Computed values

Crystal, Symmetry, Case, Method, Result, measured
Al2O3, Pna21, -1.2% biaxial strain in the (010) plane, r²SCAN, unit-cell parameter a 4.776 Å; lattice constant b 8.389 Å; length of lattice vector c 8.825 Å; mass density 3.831 g/cm³; average nearest-neighbour interatomic distance 1.791 Å; shortest center-to-vertex distance in the Al coordination polyhedron 1.734 Å, "Al2O3 (Pna21): a = 4.834, b = 8.31, c = 8.935 Å (diffraction, on the paper's own axes); unstrained Al2O3 (κ, Pna21): density 3.72 g/cm³"
Si5GeN8, Cc, -2.4% uniaxial strain along [100], r²SCAN, unit-cell parameter a 7.618 Å; lattice constant b 13.65 Å; length of lattice vector c 5.704 Å; mass density 3.640 g/cm³; average nearest-neighbour interatomic distance 1.729 Å; shortest center-to-vertex distance in the N coordination polyhedron 1.716 Å, -